When monoclinic Ti₂Nb₄Mo₈AlAg [C2/m] (-1.6% uniaxial strain along [100]) is calculated with r2SCAN, the DOS within ~0.4 eV of EF is 0.944 states/eV per atom, the strain energy Es is 3.065 meV/atom and the longitudinal stress in uniaxial tension (+) or compression (−) is -3.596 GPa.
When trigonal Ta₃W₂Mo₄ [P3̄m1] is calculated with optPBE-vdW (remark: doubtful), the DOS within ~0.2 eV of EF is 0.511 states/eV per atom.
When β-tridymite SiO₂ [P6₃/mmc] is calculated with DSH, the calculated band-gap energy is 10.6 eV. In experiments on SiO2 (phase not stated), the band gap is 9.0 eV (indirect).
We ran HSE06 on Bi2O2Te [I4/mmm] (+1% uniaxial strain along [110]) and found that its cell parameter a is 3.986 Å, its cell parameter along the c axis is 12.68 Å, its mass density is 9.519 g/cm³, its average nearest-neighbor distance is 2.551 Å, its minimum first-shell coordination distance d_min of O is 2.335 Å and its longest center-to-vertex distance in the O coordination polyhedron is 2.335 Å. As measured, unstrained Bi2O2Te (tetragonal layered, I4/mmm) has a = 3.98, c = 12.7 Å.
When monoclinic C₁₀H₈N₂S₂ [P2₁/c] (at 4 GPa) is calculated with rVV10, the cell volume per atom is 9 Å³ per atom. In experiments on C10H8N2S2 (P21/c) at ambient pressure, the volume is 10.94 Å³/atom (153 K, diffraction).
We ran r2SCAN on trigonal VPbGe [P3₁12] and found that its DOS within ~0.2 eV of EF is 0.412 states/eV per atom, its spin polarization near the Fermi level is -14.32 % and its max. atomic spin moment ms is 1.111 μ_B.
When Na3VSSe3 [R3m] (on the lattice of Ag3VSSe3) is calculated with HSE06, the calculated smallest direct gap is 2.778 eV.
When tetragonal CdCrRh₂ [P4/mmm] is calculated with PBEsol, the wavenumber of the lowest-lying optical phonon at the Brillouin zone centre (negative if imaginary) is 104.7 cm^-1.